First-principles data

CuGaCl4 (I-4) by DFT-PBEsol → volume 25.2 Å3/atom [experiment: CuGaCl4 (P-42c): volume = 24.90 Å³/atom (288 K, diffraction)]
orthorhombic calcium zirconate (Pnma) by DFT (LDA) → computed VBM–CBM gap 3.94 eV
YPd₂Ge₂ (I4/mmm), +0.5% uniaxial strain along [100] by vdW-DF3-opt1 → computed VBM–CBM gap 0.00 eV
BaAuZn₂Si (I4mm) by PET-OMat-S (machine-learned potential) → volume 22.1 Å3/atom
ZnMoO₄ (zinc molybdate) (P2₁/c) by HISS → computed VBM–CBM gap 6.51 eV [experiment: ZnMoO4 (P2/c): optical gap = 3.17 eV (at an unstated temperature, by optical absorption, on a powder of microcrystals)]
AlRuGa (Cmcm) by DFT-HSE06 → polycrystalline shear modulus in the Voigt-Reuss-Hill approximation 134.5 GPa, Young's modulus E in the Hill approximation 325.4 GPa, VRH Poisson's ratio 0.210, longitudinal wave velocity of the polycrystalline aggregate 6.778 km s⁻¹, polycrystalline shear wave velocity 4.109 km s⁻¹, Debye characteristic temperature from elastic data 564.4 K
K₂TiF₆ (potassium hexafluorotitanate) (Fm3̄m) by B3PW91 → photon energy at which the absorption coefficient reaches 10 μm⁻¹ 7.678 eV, reflectance R at λ = 589 nm 3.687 %, index of refraction at 589 nm 1.475, optical constant k at λ = 589 nm 0.000, index of refraction at 193 nm 1.656, optical constant k at λ = 193 nm 0.000 [experiment: K2TiF6 (P-3m1): refractive index = 1.475 (at 589 nm)]
Ca₂Pd₃Cu (R3̄m) by MACE-MPA-0 (machine-learned potential) → K_0 78 GPa
NaMoGa₂F₆ (Fm3̄m) by DFT-PBEsol → formation energy from the elements -1.97 eV per atom
ZnTe (zinc telluride) (P6₄22), +1.5% uniaxial strain along [0001] by DFT-HSE06 → computed E_g (direct) 1.392 eV, elastic strain energy 1.295 meV per atom, applied uniaxial stress (σ > 0 for tension) 1.065 GPa [experiment: unstrained ZnTe (F-43m): band gap = 2.39 eV (2 K)]
A15 vanadium-gallium, +3% biaxial strain in the (001) plane by DFT-HSE06 (remark: without LO-TO splitting) → highest optical phonon frequency at Γ 277 cm⁻¹
Sc₂S₂O₆ClF (Pm) by DFT-PBEsol → static dielectric constant κ 8.6
ordered CdS₀.₂₅Se₀.₇₅ (R3m) by evGW@r2SCAN → computed E_g (direct) 1.695 eV
ordered In₀.₂₅Ga₀.₂₅Al₀.₅N (P4̄2m) by DFT-r2SCAN → unit-cell edge length a 4.558 Å, c 4.558 Å, volumetric mass density 5.165 g/cc, mean distance to the closest neighbouring atom 1.944 Å, shortest Al–neighbor distance in the first coordination shell 1.910 Å, maximum first-shell Al–neighbour separation r_max 1.910 Å
ZrPdAuZn (F-43m) by DFT-r2SCAN → volumetric mass density 11.20 g/cc, mean distance to the closest neighbouring atom 2.808 Å, unit-cell edge length a 6.486 Å, average nearest-neighbor distance at the 12-coordinate Pd site 2.953 Å
LuScCu₂O₂Te₂ (P4mm), on the lattice of LuScCu2O2Se2 by rSCAN → computed E_g (direct) 1.844 eV
ordered ZnSe₀.₄Te₀.₆ (R3m) by DFT-PBEsol → effective mass of electrons 0.08 m_e
SrLaGe₄ (I4̄m2) by DFT-PBEsol → lowest zone-centre optic mode frequency (negative when imaginary) 40.00 cm⁻¹, phonon contribution to the basal-plane electrical resistivity at 300 K 93.96 μΩ cm, ρ_c (phonon-limited, 300 K) 77.04 μΩ cm, electron-phonon coupling strength λ 1.005, electron mean free path at 300 K 2.623 nm
MgLuYAl (F-43m) by DFT-r2SCAN → electronic DOS in a window of about ±0.2 eV centered on the Fermi energy 0.505 states/eV per atom, average electron speed at the Fermi level 4.573 10⁵ m/s, polycrystalline shear modulus in the Voigt-Reuss-Hill approximation 40.19 GPa, Young's modulus E in the Hill approximation 98.54 GPa, C11 83.96 GPa, C12 47.96 GPa
CuInAu₂Sn₂ (R3m) by mBEEF → electronic DOS in a window of about ±0.2 eV centered on the Fermi energy 0.316 states/eV per atom
Sn5C (P3m1) by DFT-r2SCAN → lowest zone-centre optic mode frequency (negative when imaginary) 32.18 cm⁻¹
InAl₆N₇ (R3m), -0.5% uniaxial strain along [0001] by rev-vdW-DF2 → computed E_g (direct) 1.438 eV
high-temperature tetragonal niobium oxyphosphate by DFT-PBEsol → static dielectric constant κ 12.1
fct CoPt, +2.4% uniaxial strain along [110] by DFT-PBEsol → volume 13.0 Å3/atom [experiment: unstrained CoPt (P4/mmm): volume = 13.34 Å³/atom (diffraction)]